When MgBaSbF (P4/nmm) is calculated with r2SCAN meta-GGA, the compression modulus is 42 GPa.
When Ba2InSbO6 (Fm-3m) is calculated with r2SCAN meta-GGA, the compression modulus is 149 GPa.
When IrSbTe (P2<sub>1</sub>3) is calculated with r2SCAN+D4, the compression modulus is 138 GPa.
We ran r2SCAN meta-GGA on Rh<sub>4</sub>CaSi<sub>3</sub> (P4/mmm) and found that its compression modulus is 152 GPa.
When Y5Ni2As (I4/mcm) is calculated with r2SCAN meta-GGA, the compression modulus is 69 GPa.
We ran r2SCAN meta-GGA on NbAuAl2 (P4/mmm) and found that its compression modulus is 155 GPa.
We ran r2SCAN meta-GGA on TiGeO<sub>4</sub> (P-42<sub>1</sub>m) and found that its compression modulus is 243 GPa.
We ran r2SCAN meta-GGA on InCu<sub>4</sub>Sc (F-43m) and found that its compression modulus is 128 GPa.
When HfK<sub>2</sub>F<sub>6</sub> (Fm-3m) is calculated with r2SCAN meta-GGA, the compression modulus is 18 GPa.
Measurements on Ca2SiO4 (P21/c) find a bulk modulus of 103 GPa (powder). When gamma-Ca2SiO4 (Pnma) is calculated with r2SCAN+rVV10, the compression modulus is 102 GPa.
When Al<sub>7</sub>Ag<sub>4</sub>Ca<sub>3</sub> (C2/m) is calculated with r2SCAN meta-GGA, the compression modulus is 70 GPa.
When Tl2BaO2 (R-3m) is calculated with r2SCAN meta-GGA, the compression modulus is 29 GPa.
As measured, VO2 (P21/c) has a bulk modulus of 194 GPa (monoclinic M1, single crystal, 300 K, single-crystal XRD equation of state). We ran r2SCAN+U on VO<sub>2</sub>(M) and found that its compression modulus is 197 GPa.
When TeBr (C2/m) is calculated with r2SCAN+rVV10, the compression modulus is 17 GPa.
We ran r2SCAN meta-GGA on AlK<sub>3</sub>O<sub>3</sub> (C2/m) and found that its compression modulus is 46 GPa.
We ran r2SCAN+rVV10 on KTcO4 (P21/c) and found that its compression modulus is 18 GPa.
When SnTaTi<sub>2</sub> (Cmcm) is calculated with r2SCAN meta-GGA, the compression modulus is 144 GPa.
We ran r2SCAN meta-GGA on wurtzite-derived MoZn<sub>3</sub>N<sub>4</sub> and found that its compression modulus is 160 GPa.
We ran r2SCAN meta-GGA on GaCd<sub>2</sub>CuTe<sub>4</sub> (I-42m) and found that its compression modulus is 46 GPa.
We ran r2SCAN meta-GGA on U2V2O11 (P21/c) and found that its compression modulus is 41 GPa.
We ran r2SCAN meta-GGA on Zr<sub>3</sub>S<sub>4</sub> (Cmmm) and found that its compression modulus is 103 GPa.
In experiments on Al2Si2O9H4 (P1), the bulk modulus is 47.9 GPa (kaolinite). When kaolinite (Al<sub>2</sub>Si<sub>2</sub>O<sub>9</sub>H<sub>4</sub>) is calculated with r2SCAN+rVV10, the compression modulus is 69 GPa.
We ran r2SCAN meta-GGA on AlSc<sub>2</sub>Y (P4/mmm) and found that its compression modulus is 58 GPa.
When Sn<sub>2</sub>Co<sub>6</sub>B (Fm-3m) is calculated with r2SCAN meta-GGA, the compression modulus is 166 GPa.
When Sr4Zn3Si (Pmm2) is calculated with r2SCAN meta-GGA, the compression modulus is 29 GPa.
When KAlTe2 (I4/mcm) is calculated with r2SCAN+rVV10, the compression modulus is 24 GPa.
We ran r2SCAN+rVV10 on Au<sub>2</sub>SrSe<sub>2</sub> (I4<sub>1</sub>/amd) and found that its compression modulus is 40 GPa.
When FeB-type NiY is calculated with r2SCAN meta-GGA, the compression modulus is 82 GPa.
When Cd<sub>2</sub>OTe (I-42d) is calculated with r2SCAN+rVV10, the compression modulus is 69 GPa.
In experiments on GeS (Pnma), the bulk modulus is 40.7 GPa (alpha-SnS type). When orthorhombic GeS is calculated with r2SCAN+rVV10, the compression modulus is 31 GPa.
When RhPS (P2<sub>1</sub>3) is calculated with r2SCAN+rVV10, the compression modulus is 179 GPa.
We ran r2SCAN+U on MnNaSi<sub>2</sub>O<sub>6</sub> clinopyroxene and found that its compression modulus is 129 GPa.